Simulation summary

Al3GaN4 (space group Pm-3m, No. 221) / HSEsol / theoretical maximum gap around the Fermi energy: 3.201 eV / theoretical energy gap between occupied and unoccupied states: 3.201 eV [experiment: Al0.75Ga0.25N (alloy, wurtzite, P63mc): band gap 5.25 eV (film, 300 K, deep-UV photoluminescence)]
RbC8 (10-10) surface (space group P6/mmm, No. 191), 4.3 Å slab / DFT-LDA / electron work function: 4.44 eV
Bi3SbTe6 (space group Cm, No. 8), ultrathin sheet, 1-layer / PBE+D3(BJ) / valence band maximum below the vacuum level: 5.23 eV
FeCu (110) surface (space group P4/mmm, No. 123), 3.5 Å slab / RPBE / electron work function: 4.35 eV
TaNb3N4 (space group C2, No. 5) / RPBE / average volume per atom: 11.1 Å³/atom
TiTaAl4 (space group Amm2, No. 38), neutral missing Al atom (site 2 of 4), 36-atom supercell / r2SCAN meta-GGA / electronic DOS in a window of about ±0.4 eV centered on the Fermi energy: 0.409 states/eV per atom
YScInN3 (space group Amm2, No. 38) / GGA-PBE / alloy formation enthalpy from the Cmcm parent compounds YSc2N3 and YIn2N3: 25.34 meV/atom
ScAlN2 (11-20) surface (space group P3m1, No. 156), 8.3 Å slab / GGA-PBE / valence band maximum below the vacuum level: 4.26 eV
Sr3Ca3Hg4 (space group Amm2, No. 38) / PBE+D3 / electronic DOS in a window of about ±0.4 eV centered on the Fermi energy: 0.837 states/eV per atom
La2AlPt3 (space group R-3m) / GGA-PBEsol / electronic DOS in a window of about ±0.4 eV centered on the Fermi energy: 0.624 states/eV per atom / alloy formation enthalpy from the Fd-3m parent compounds LaAl2 and LaPt2: -119.2 meV/atom
HfSTe (space group P3m1), neutral Te vacancy (site 4 of 4), 36-atom cell, from the pure elements / PBE+D3(BJ) / formation enthalpy: 2.63 eV
FeB (001) surface (space group Pnma, No. 62), 5.9 Å slab / GGA-PBEsol / electron work function: 4.83 eV [experiment: FeB (Pnma): work function 3.6 eV]